Simulation summary

half-Heusler RhHfAs
functional: PBE
enthalpy of formation: -0.94 eV atom⁻¹

A15 Nb3Sn (space group Pm-3n)
functional: r2SCAN
maximum local magnetic moment: 0.10 μB
Js: 0.08 T
modulus of the electron spin polarization P(EF): 19 %
energy change from FM to the most stable non-FM ordering: 2 meV per magnetic atom

CrAuS2 (space group #166)
functional: r2SCAN
compression modulus: 87 GPa

AlMn3Li2O8 (space group #12)
functional: r2SCAN+U
enthalpy of formation: -2.33 eV atom⁻¹

Han purple (space group #69)
functional: r2SCAN
V/N: 15.4 Å^3/atom
experiment: BaCuSi2O6 (I41/acd): volume 13.86 Å³/atom (diffraction)

In2SrAs2 (space group #194)
functional: HSE06
calculated smallest valence-to-conduction band separation at the same k-point: 0.28 eV

Li2Mn3O4 (space group P-4)
functional: HSE06
calculated smallest valence-to-conduction band separation at the same k-point: 2.82 eV

Sn2SrSb2 (space group #166)
functional: mBJ
calculated Eg (mBJ): 0.00 eV

VCrFeO7 (space group #173)
functional: r2SCAN+U
V/N: 16.3 Å^3/atom

LiCuZnS2 (space group P3m1)
functional: r2SCANh
calculated VBM–CBM gap: 1.66 eV

strontium orthostannate (space group #138)
functional: r2SCAN
D_calc: 5.71 g cm⁻³
signed distance to the hull of all other phases (positive above): -11 meV/atom
atomisation energy per atom: 5.24 eV atom⁻¹

scheelite-type sodium bismuth tungstate (space group #82)
functional: r2SCAN
r2SCAN-calculated ε_inf: 4.46

ZnRbSb (space group #194)
functional: HSEsol
V/N: 32.8 Å^3/atom

Ca2BeWN4 (space group C2)
functional: r2SCAN+rVV10
V/N: 12.9 Å^3/atom

Hg2Li5As3Se12 (space group #82)
functional: r2SCAN
D_calc: 4.81 g cm⁻³
atomisation energy per atom: 2.72 eV atom⁻¹

GdLiCs2I6 (space group #186)
functional: PBE
enthalpy of formation: -1.47 eV atom⁻¹